First-principles data

Experiment gives MnB2 (P6/mmm) an ordered moment of 2.6 μB (for Mn, by neutron diffraction). At the GGA-PBE level, MnB2 [P6/mmm] shows a density of states within about 0.4 eV of the Fermi level of 0.254 states/eV per atom and a largest spin moment on one atom of 2.230 μB.